DFT results

## HfZrCN in I-4m2
AM05 results
density of states within about 0.4 eV of the Fermi level: 0.239 states/eV per atom

## trigonal C2 N2 Nb3 Ta5 in P3m1, trigonal, substitutional antimony impurity at the niobium site (Sb_Nb) (site 1 of 3), 1 of 12 replaced
PBEsol results
density of states within about 0.4 eV of the Fermi level: 0.383 states/eV per atom

## trigonal B6 Nb1 Ta2 in P-31m, trigonal, substitutional lead impurity at the tantalum site (Pb_Ta), 1 of 6 replaced
BEEF-vdW results
density of states within about 0.4 eV of the Fermi level: 0.349 states/eV per atom

## triclinic Mn2 Rh1 Se4 in P1, triclinic, neutral hydrogen interstitial defect (H_i), 35 atoms/cell
r²SCAN+rVV10 results
density of states within about 0.4 eV of the Fermi level: 0.346 states/eV per atom
spin polarisation near the Fermi level: -33.55 %
net spin moment of the cell: 3.601 μB
largest spin moment on one atom: 4.293 μB

## tetragonal Dy1 Ir2 Si2 in I4/mmm, tetragonal
HSE06 results
density of states within about 0.4 eV of the Fermi level: 0.238 states/eV per atom
spin polarisation near the Fermi level: 0.63 %
largest spin moment on one atom: 5.051 μB
experimental value: ordered moment = 10 μB (for Dy, neutron diffraction and Mössbauer study)

## In2Al2P3Sb in Cm
PBEsol results
density of states within about 0.4 eV of the Fermi level: 0.115 states/eV per atom

## orthorhombic B1 Ni1 in Cmcm, orthorhombic
HISS results
density of states within about 0.4 eV of the Fermi level: 0.178 states/eV per atom

## monoclinic Ge4 Pb1 Si3 Sn8 in Pm, monoclinic
r2SCAN results
density of states within about 0.4 eV of the Fermi level: 0.100 states/eV per atom
energy of mixing from Sn2GeSi and Sn2GePb in the R-3m structure: -5.906 meV/atom

## cubic Ga1 Mn2 Ta1 in Fm-3m, cubic, neutral manganese vacancy defect (v_Mn), 32 atoms/cell
PBEsol results
density of states within about 0.4 eV of the Fermi level: 0.745 states/eV per atom
spin polarisation near the Fermi level: -66.61 %
net spin moment of the cell: 16.57 μB
largest spin moment on one atom: 1.799 μB

## Sc9In3O2 in P-3m1, S substituting for O, 1 in 4
PBEsol results
density of states within about 0.4 eV of the Fermi level: 0.874 states/eV per atom

## monoclinic Se4 Sn1 V1 in C2/m, monoclinic
rVV10 results
density of states within about 0.4 eV of the Fermi level: 0.536 states/eV per atom
spin polarisation near the Fermi level: 39.00 %
largest spin moment on one atom: 1.171 μB

## orthorhombic Fe3 Mn5 in Cmmm, orthorhombic, neutral nitrogen interstitial defect (N_i), 32 atoms/cell
r²SCAN+rVV10 results
remark: doubtful: the result may owe much to the strain of another method's geometry
density of states within about 0.4 eV of the Fermi level: 0.953 states/eV per atom
spin polarisation near the Fermi level: -10.36 %
net spin moment of the cell: 97.13 μB
largest spin moment on one atom: 3.380 μB